Mo$_2$YLa$_5$O$_{12}$ in P1 was studied in DFT-HSE06 (remark: not the ground state), where its largest spin moment on one atom equals 2.029 μB and its energy of mixing from Y3MoO6 and La3MoO6 in the R-3 structure equals 6.497 meV/atom.
Li$_3$NaS$_2$ in P$\bar{4}$m2 was studied in rMGGAC, where its calculated smallest direct gap equals 4.361 eV.
Within DFT-PBEsol, InMn$_2$Y in R3m (remark: doubtful) is found to have a net magnetic moment of 0.03 μB per atom.
Within DFT-HSE06, WRh2Cu in Pmmm is found to have a formation energy of -0.19 eV per atom.
Within MACE-MPA-0 (machine-learned potential), PtBa$_4$P in P2/m is found to have a formation energy of -0.70 eV per atom.
In4N2PAs in P3m1 was studied in DFT-r2SCAN, where its formation energy equals -0.03 eV per atom.
magnesium boron nitride (Mg$_3$BN$_3$) in P4/mmm (-2% biaxial strain in the (001) plane) was studied in DFT (LDA), where its volume equals 10.0 Å³ per atom. As measured, unstrained Mg3BN3 (P63/mmc) has a volume of 12.46 Å³/atom (diffraction).
Within SOGGA, CsLiCdTeSe in C2221 is found to have a hole mass (harmonic mean over directions) of 0.467 m_e, a shear modulus (Hill average) of 11.62 GPa, a Young's modulus (Hill average) of 29.65 GPa, a highest zone-centre vibration of the computed cell of 320.2 cm⁻¹, an energy of mixing from CsLiCdTe2 and CsLiCdSe2 in the I-4m2 structure of 9.464 meV/atom and a Poisson's ratio (Hill average) of 0.276.